When Co6WTa in P-6m2, No. 187 ((11-20)-plane biaxial strain: +0.75%) is calculated with DFT (PBEsol), the electronic density of states near the Fermi level (within about 0.2 eV) is 0.965 states/eV per atom, the E_strain is 2.271 meV/atom and the half-trace of the in-plane stress tensor (compression negative) is 4.131 GPa. When macedonite (TiPbO3) ((001)-plane biaxial strain: +2%) is calculated with DFT-LDA, the average volume per atom is 12.2 A^3/atom. In experiments on unstrained TiPbO3 (P4mm), the volume is 12.63 Å³/atom (diffraction). When MoAg in P-6m2 is calculated with DFT (PBEsol), the ρ is 10.67 g cm⁻³, the mean nearest-neighbour distance is 2.738 Å, the unit-cell parameter a is 2.738 Å, the cell length c is 4.887 Å and the average Mo-site bond length (12 nearest neighbors) is 2.824 Å. When NaCl-type InAs is calculated with DFT (PBEsol), the average volume per atom is 22.6 A^3/atom. As measured, InAs (F-43m) has a volume of 27.79 Å³/atom (diffraction). When HfSnS4 in P3m1 (-1% biaxial strain in the (0001) plane) is calculated with PBE+D3(BJ), the E_strain is 2.483 meV/atom and the half-trace of the in-plane stress tensor (compression negative) is -1.667 GPa. When a freestanding sheet of SnAsSe3 (+4.8% in-plane uniaxial strain perpendicular to the shortest lattice vector) is calculated with DFT (PBEsol), the ionization energy is 5.21 eV. When W4Ti in R-3m is calculated with DFT (PBE), the electronic density of states near the Fermi level (within about 0.2 eV) is 0.459 states/eV per atom. When BAlAsN in P3m1, No. 156 is calculated with DFT-LDA, the average volume per atom is 12.1 A^3/atom. We ran DFT (PBEsol) on K4Ag2AsBi in Amm2, No. 38 and found that its average volume per atom is 31.9 A^3/atom. We ran DFT (PBEsol) on CuPt-ordered In2PAs in R3m and found that its average volume per atom is 26.7 A^3/atom. When BeBrCl in Ima2, No. 46 (uniaxial strain ∥ [001]: +2%) is calculated with r2SCAN+D3(BJ), the E_strain is 0.201 meV/atom and the σ_uniaxial (tensile > 0) is 0.203 GPa. We ran PET-OMat-S (machine-learned potential) on C11b NbSi2 ((001)-plane biaxial strain: -0.5%) and found that its frequency of the lowest Γ-point optical mode (negative values denote imaginary frequencies) is 246.9 cm⁻¹. We ran PET-MAD-S 1.6 (machine-learned potential) on ScGa3O6 in Cm and found that its average volume per atom is 11.1 A^3/atom. We ran SevenNet-0 (machine-learned potential) on ordered Hg0.5Zn0.5Se in P3m1, No. 156 and found that its Hill-averaged shear modulus G_H is 14.19 GPa, its isotropic Young's modulus in the Voigt–Reuss–Hill (VRH) scheme is 38.67 GPa, its C11 is 65.35 GPa, its C12 is 40.22 GPa, its C13 is 32.24 GPa and its C33 is 81.14 GPa. We ran SevenNet-l3i5 (machine-learned potential) on WRb2Cl6 in Fm-3m, No. 225 (lattice parameters set to Cs2WCl6 values) and found that its longitudinal wave velocity of the polycrystalline aggregate is 1.724 km s⁻¹, its transverse elastic wave velocity in the polycrystal is 0.881 km s⁻¹ and its Debye temperature from elastic constants is 91.72 K. When TiGe in F-43m is calculated with DFT (PBE), the average volume per atom is 25.2 A^3/atom.